First-principles data

(11-20) ordered Mg1.5Zn1.5La surface (space group R3m), 7.5 Å thick film; SG4; work function Φ 3.36 eV
YRu2GeP (space group I4mm), neutral Y vacancy, 25-atom cell, from the pure elements; r2SCAN; E_f 4.29 eV
monoclinic aluminium niobate (space group C2/m); HSE06; crystallographic density D_x 4.365 g/cm^3; nearest-neighbor distance averaged over all atoms 1.854 Å; lattice parameter a 12.11 Å; unit-cell parameter b 3.757 Å; cell parameter along the c axis 6.456 Å; conventional unit cell angle β 107.7 degrees; vs experimental value: a = 12.156, b = 3.735, c = 6.489 Å (X-ray powder diffraction, on the paper's own axes)
CoNi2AgAl4 (space group P4/mmm), neutral Ni vacancy, 32-atom cell, from the pure elements; r2SCAN; E_f 1.34 eV